DFT results

At the HSE level, V2MoCu (Fm-3m, no. 225) shows a volume of 13 Å³ per atom.

According to GGA-PBEsol, InGaB2N4 (I-42m, no. 121) has a volume of 9 Å³ per atom.

According to r²SCAN, HgP2 (Pna2_1, no. 33) (ε_[001] = +0.75%, uniaxial) has a volume of 23 Å³ per atom.

As measured, unstrained PdSi (Pnma) has a volume of 14.51 Å³/atom (diffraction). According to PET-OMat-S (machine-learned potential), MnP-type PdSi (Pnma) (-3.6% biaxial strain in the (100) plane) has a volume of 15 Å³ per atom.

In the lab, unstrained Ni2B (I4/mcm) shows a volume of 8.82 Å³/atom (diffraction). According to PET-OMAD-S (machine-learned potential), Ni2B (dinickel boride) (I4/mcm, no. 140) (ε_[001] = -2.4%, uniaxial) has a volume of 8 Å³ per atom.

According to HSE, hexagonal antiperovskite Ba3NSb (P6_3/mmc, no. 194) has a volume of 33 Å³ per atom.

At the MACE-MPA-0 (machine-learned potential) level, SrAg2GaGe (I4mm, no. 107) shows a volume of 22 Å³ per atom.

According to PET-MAD-S 1.6 (machine-learned potential), B2PAs (I-42d) (-3% uniaxial strain along [110]) has a volume of 12 Å³ per atom.

At the GGA-PBEsol level, BaAg2SiS4 (I-42m, no. 121) shows a volume of 22 Å³ per atom.

At the r²SCAN level, CuNi2InSb (P3m1) shows a volume of 16 Å³ per atom.

At the HSE level, B3AlAsSb3 (P3m1, no. 156) shows a volume of 19 Å³ per atom.

At the PET-OMat-S (machine-learned potential) level, AgHg2BSe4 (I-4, no. 82) shows a volume of 25 Å³ per atom.